DFT results

r2SCAN+rVV10 predicts that a nanosheet of TlI (biaxial strain ε_∥ = +6%) has a computed bandgap energy of 3.34 eV.

SCAN predicts that ε-Ti2N (space group P42/mnm) (-1% biaxial strain in the (001) plane) has a computed bandgap energy of 0.00 eV.

PW91 gives Zr4O7S (space group Pmm2) a computed bandgap energy of 1.75 eV.

GGA-PBE gives ScAl3O6 (space group R3) a computed bandgap energy of 5.21 eV.

HSE predicts that ordered Hf0.75Ti0.25O2 (space group Pmmm, No. 47) has a computed bandgap energy of 3.87 eV.

GGA-PBE gives NbMoN2 (space group Imm2, No. 44) a computed bandgap energy of 0.00 eV.

PBE0 gives Pb2GeSe3 (space group P-3m1) a computed bandgap energy of 0.89 eV.

In the lab, unstrained AlAs (F-43m) shows a band gap of 2.2 eV (0 K). GW (G₀W₀@PBEsol) gives wurtzite AlAs (sheared by +4.5% between the [0001] and [11-20] axes) a computed bandgap energy of 2.17 eV.

HSEsol predicts that InPb2BiO6 (space group Fm-3m, No. 225) has a computed bandgap energy of 0.88 eV.

GGA-PBE gives ordered Ge0.25Si0.75 (space group P3m1, No. 156) (+2.4% biaxial strain parallel to (0001)) (remark: doubtful: the gap is so narrow that the bands may be crossed or inverted) a computed bandgap energy of 0.13 eV.

Experimentally, LiBiO3 (Pccn) has an optical gap of 1.8 eV (diffuse reflectance). GGA-PBE gives LiBiO3 (space group R-3, No. 148) a computed bandgap energy of 1.14 eV.

GGA-PBEsol predicts that TaCo2Al (space group P4/mmm, No. 123) has a computed bandgap energy of 0.00 eV.

HSEsol gives NbVO5 (space group Cm, No. 8) (+1.6% equibiaxial strain in (001), other strain components zero) a computed bandgap energy of 3.03 eV.

BLYP gives a nanosheet of VCl3 a computed bandgap energy of 0.00 eV.

HSE gives a nanosheet of La2O2Bi2Se3S a computed bandgap energy of 1.11 eV.

rSCAN predicts that a nanosheet of PbCrTe3 has a computed bandgap energy of 0.00 eV.

HSE03 predicts that NbSeTe (space group P63mc, No. 186) has a computed bandgap energy of 0.00 eV.

When unstrained InPS4 (I-4) is measured, the band gap is 3.44 eV. PBE0@PBE gives InPS4 (space group I-4, No. 82) (+2% equibiaxial strain in (001), other strain components zero) a computed bandgap energy of 4.12 eV.

SCAN predicts that In2Pb (space group Fm-3m, No. 225) has a computed bandgap energy of 0.00 eV.

GGA-PBEsol predicts that Fe3CoNi (space group Fmm2) (-3.6% biaxial strain in the (100) plane, other dimensions held) has a computed bandgap energy of 0.00 eV.

WC predicts that Hf2TiN3 (space group P2/m, No. 10) has a computed bandgap energy of 0.00 eV.

HSE06@PBE predicts that a nanosheet of BAs has a computed bandgap energy of 1.19 eV.

LAK predicts that ordered InP0.5As0.25Sb0.25 (space group C2, No. 5) has a computed bandgap energy of 0.61 eV.

HSE predicts that Li6SbPTe8 (space group Amm2, No. 38) has a computed bandgap energy of 0.38 eV.